First-principles data

PBE0 run on rhombohedral LaAlO3 (space group R-3c) finished: calculated maximum gap around the Fermi energy = 6.260 eV, calculated E_gap (HOMO-LUMO) = 6.260 eV; vs measured: band gap = 5.6 eV (perovskite)
r2SCAN run on AuScOSe (space group P21) finished: calculated maximum gap around the Fermi energy = 1.558 eV, calculated E_gap (HOMO-LUMO) = 1.558 eV
optB88-vdW run on Hg2TeBr3 (space group P21/c), neutral Te vacancy, 24-atom cell finished: calculated maximum gap around the Fermi energy = 1.310 eV, calculated E_gap (HOMO-LUMO) = 1.310 eV; vs measured: undoped Hg2TeBr3 (P21/c): band gap = 2.03 eV (optical absorption edge)
r2SCAN run on BiAuRb2 (space group Cmcm), Mg_Au, 25% Mg doping finished: calculated maximum gap around the Fermi energy = 0.804 eV, calculated E_gap (HOMO-LUMO) = 0.000 eV
r2SCAN run on Hg5CdTe6 (space group P1), Hg_Te^× (site 6 of 6), calculated in a cell of 24 atoms finished: calculated maximum gap around the Fermi energy = 0.311 eV, calculated E_gap (HOMO-LUMO) = 0.311 eV
GW (G0W0 from r²SCAN) run on Zn4SSeTe2 (space group R3m) finished: calculated maximum gap around the Fermi energy = 1.452 eV, calculated E_gap (HOMO-LUMO) = 1.452 eV
HSE06 run on Zn4Mg4S5Se3 (space group P3m1), In_Zn (site 4 of 4), 1-in-12 replacement (remark: doubtful: a missing or small moment may come from starting with too little spin, or none) finished: calculated maximum gap around the Fermi energy = 2.396 eV, calculated E_gap (HOMO-LUMO) = 0.000 eV, total spin magnetic moment of the cell = 0.000 μ_B, largest atomic spin magnetic moment = 0.000 μ_B
DSH run on Zn2Cd3MgO6 (space group Pm), Cu_Zn (site 1 of 2), 1-in-4 replacement finished: calculated maximum gap around the Fermi energy = 2.397 eV, calculated E_gap (HOMO-LUMO) = 2.397 eV, total spin magnetic moment of the cell = 1 μ_B, largest atomic spin magnetic moment = 0.888 μ_B